ZrSnSe₄, substitutional gallium on the tin site in a sheet, 16.7% Ga-doped by r²SCAN => electronic density of states near the Fermi level (within about 0.4 eV) 0.329 states/eV per atom
CdCuBi4S8 (C2/m) by PBEsol => electronic density of states near the Fermi level (within about 0.4 eV) 0.314 states/eV per atom
Zr₂Se (#194) by r²SCAN => electronic density of states near the Fermi level (within about 0.2 eV) 0.520 states/eV per atom
TiV₂Se₆ (#12), two-dimensional (2D) nanosheet, thickness of 2 layers by r2SCAN+D3(BJ) => net magnetic moment μ 0.26 μB per atom
Pt₅S₄Se₃Te₃ (#1), neutral vacancy on the selenium sublattice (site 1 of 3), 30-site supercell, all Δμ = 0 relative to the elemental phases by r2SCAN+D3(BJ)-ATM+SOC (remark: doubtful: it includes the strain energy of another functional's geometry) => energy of formation 1.66 eV
Ti₃Mo₁₃ (#38), neutral vacancy on the molybdenum sublattice (site 1 of 7), Ti-rich case, periodic cell with 32 atoms by MACE-MPA-0 (machine-learned potential) => energy of formation 2.94 eV
VSCl (#12), two-dimensional (2D) nanosheet, 1-layer-thick film by r²SCAN => conduction band minimum below the vacuum level 5.15 eV
Ti₅Sn (#65), (100)-oriented surface, 4.0 Å thick layer by HSE06 => calculated band gap Eg 0.00 eV
Ca₃ZnAl₃Ge₂ (#189), neutral antisite aluminum on the germanium sublattice, 27-site supercell, all Δμ = 0 relative to the elemental phases by MACE-MPA-0 (machine-learned potential) => energy of formation 0.99 eV
PdCuAl₂ (#225) by HSE06 => calculated band gap Eg 0.00 eV
Ag₃PS₄ (#31), substitutional aluminum on the phosphorus site, sublattice concentration 1/4 by r²SCAN => calculated largest energy gap near the Fermi level 1.566 eV, calculated energy gap between occupied and unoccupied states 0.000 eV; vs lab value: undoped Ag3PS4 (Pmn21): optical gap = 2.43 eV (at room temperature, by diffuse reflectance)
IrCu₂ (#164), (0001)-oriented surface, 18.8 Å thick layer by WC => electronic density of states near the Fermi level (within about 0.2 eV) 0.714 states/eV per atom
Ag₂CuSnSe₄ (#121) by SevenNet-l3i5 (machine-learned potential) => C44 16.79 GPa, isotropic Poisson ratio (VRH) 0.398, longitudinal wave speed cL in a polycrystal 3.349 km s⁻¹, transverse sound velocity vt of the polycrystalline aggregate 1.377 km s⁻¹, Debye temperature from elastic constants 155.8 K
Ag₆GeSO₈ (#141), substitutional tungsten on the silver site (5-fold site), sublattice concentration 1/12 by HSE06 => total magnetization of the cell 1 μ_B, maximum local spin moment 0.576 μ_B
Ca₃AsClBr₂ (#123), substitutional antimony on the arsenic site, sublattice concentration 1/4 by HSE06 (remark: doubtful: it includes the strain energy of another functional's geometry) => substitution energy E_sub 0.75 eV
NbWMoSe6 (Cm), sheet, 2 layers by rVV10 (remark: doubtful: the average over energy may be far from the value at the Fermi level itself, and can even change the other way) => electronic density of states near the Fermi level (within about 0.2 eV) 0.501 states/eV per atom
TaNb2MoC2 (P3m1), Zr substituting for Ta, 1 in 4 by SevenNet-0 (machine-learned potential) => substitution energy E_sub -0.15 eV
CoPt₃ (#166), (112̄0)-oriented surface, 6.8 Å thick layer by PBEsol => work function Φ 5.01 eV
Zr₁₀Ti₂PdIn₃ (#25), two solute atoms near each other by PET-OMAD-S (machine-learned potential) => binding energy Eb of the defect pair (negative for attraction) -0.140 eV
BiGaO₃ (#2), neutral oxygen self-interstitial, supercell of 30 atoms by DD-RSH-CAM => calculated largest energy gap near the Fermi level 3.917 eV, calculated energy gap between occupied and unoccupied states 3.917 eV
Ti4Mo3 (C2/m), (100) surface, 9.5 Å film by HSE06 => electronic density of states near the Fermi level (within about 0.2 eV) 0.836 states/eV per atom
NbNiCuAl (#216), (110)-oriented surface, 10.6 Å thick layer by HSE06 (remark: doubtful: it includes the strain energy of another functional's geometry) => surface energy 1.91 J/m^2
Hf₄NiSi (#97), substitutional platinum on the nickel site, sublattice concentration 1/4 by HSE06 (remark: doubtful: the average over energy may be far from the value at the Fermi level itself, and can even change the other way) => electronic density of states near the Fermi level (within about 0.4 eV) 0.746 states/eV per atom
Ir₃Pt (#166) by TM => calculated band gap Eg 0.00 eV
MnFe₂Ni (#156), (112̄0)-oriented surface, 3.7 Å thick layer by r²SCAN (remark: doubtful: the cells may differ in a second way, such as a distortion that only some of them made, so their differences needn't come from the stated change) => surface energy 1.87 J/m^2
WPd₃ (#59), (100)-oriented surface, 6.8 Å thick layer by HSE06 (remark: doubtful: it includes the strain energy of another functional's geometry) => surface energy 2.07 J/m^2
Sc₃As₂S (#164), (101̄0)-oriented surface, 9.8 Å thick layer by optPBE-vdW (remark: doubtful: it includes the strain energy of another functional's geometry) => surface energy 1.88 J/m^2
WCr₇ (#166), neutral interstitial hydrogen atom, Cr-rich case, periodic cell with 32 atoms by MACE-MPA-0 (machine-learned potential) => energy of formation 0.37 eV
CrMnAl₂ (#99), (110)-oriented surface, 10.2 Å thick layer by r2SCAN+rVV10 => surface energy 2.28 J/m^2
ZnO (I4/m), (110) surface, 11.6 Å film by HSE06 => calculated band gap Eg 3.04 eV; vs lab value: bulk ZnO (P63mc): band gap = 3.37 eV (powder, 10 K, photoluminescence)
CsAlSe₂ (#15), (001)-oriented surface, 16.6 Å thick layer by WC => ionization energy 5.00 eV
La4SnSb2 (I-42d), In substituting for Sn, 1 in 4 by r²SCAN => unit-cell parameter a 9.760 Å, c 9.788 Å, mean dopant–neighbour distance over the 8 closest atoms 3.392 Å, change in cell volume per atom 0.164 %